Calculated properties

Compound  Symmetry  System  Functional  Remark  Result  experiment
tetragonal Mg-Zn-Al compound Mg4ZnAl  I422, tetragonal  -  PET-OMAD-S (machine-learned potential)  -  incompressibility 46 GPa  -
Mg2HgZn5Se8  P3m1  -  DD-RSH-CAM  -  theoretical Eg 2.04 eV  -
hexagonal SnSe (tin selenide)  P6_3mc, hexagonal  -  r²SCAN+rVV10  -  cell parameter a 4.043 Å; c-axis lattice parameter 16.25 Å; D_calc 5.707 g/cm^3; average distance from each atom to its closest neighbor 2.731 Å  SnSe (orthorhombic distorted rock salt, Pnma): density 6.18 g/cm³ (300 K)
NiAg3In2  P-3m1  -  HSE06 hybrid DFT  -  minimum optical phonon frequency ω_min at the Γ point (imaginary modes negative) 48.99 cm-1  -
tetragonal Nb-Ru compound Nb4Ru  I4/m, tetragonal  -  optPBE-vdW  -  cell volume per atom 17.2 Å3/atom  -
InGaZnO4  R3m  -1.5% uniaxial strain along [11-20]  optB88-vdW  -  theoretical min. direct gap 1.049 eV  unstrained InGaZnO4 (R-3m): band gap 3.27 eV (powder, optical gap)
tetragonal Ca-Y compound CaY4  I4/m, tetragonal  -  r2SCAN meta-GGA  doubtful  phonon-limited basal-plane resistivity at 300 K 144.4 μΩ cm; 300 K lattice-scattering resistivity along c 93.66 μΩ cm; EPC constant λ 0.831; electronic MFP λe (T = 300 K) 1.325 nm  -
tetragonal Fe-Pt-Pd compound Fe2PtPd  P4/mmm, tetragonal  -  HSE06 hybrid DFT  -  net spin moment 1.86 μB/atom  -
monoclinic CaPb4Se3S2  Cm, monoclinic  -  PET-OMat-S (machine-learned potential)  -  cell volume per atom 28.2 Å3/atom  -
orthorhombic InGa6As5Sb2  Imm2, orthorhombic  biaxially strained by +2% in the (001) plane, cell otherwise fixed  r2SCAN meta-GGA  -  elastic strain energy 8.645 meV/atom; mean in-plane stress σ∥ (positive = tensile) 2.612 GPa  -
InGaAl2N4  R-3m  -3% uniaxial strain along [0001]  SCAN  -  theoretical Eg 2.70 eV  -
Zr4CuAg  P4/mmm  -  HSE06 hybrid DFT  -  cell volume per atom 20.5 Å3/atom  -
CaZrF6  C2/m  on the lattice of CaTiF6  DSH  -  theoretical Eg 13.99 eV  -
rhombohedral In3Ga3AlSb7 (indium gallium aluminum antimonide)  R3m, rhombohedral  -  r2SCAN meta-GGA  -  cell volume per atom 31.6 Å3/atom  -
orthorhombic SiO2  Ibam, orthorhombic  external pressure of 6 GPa  HSE06+D3  -  cell parameter a 5.103 Å; lattice constant b 5.507 Å; c-axis lattice parameter 4.670 Å; D_calc 3.041 g/cm^3; average distance from each atom to its closest neighbor 1.648 Å  SiO2 (hexagonal) at ambient pressure: density 2650 kg/m³ (298 K)
tetragonal CuAlSnS4 (copper aluminum tin sulfide)  I-4, tetragonal  -  DFT (PBEsol)  doubtful  direction-averaged optical dielectric constant 7.806; long-wavelength refractive index n∞ averaged over polarisation directions 2.794  -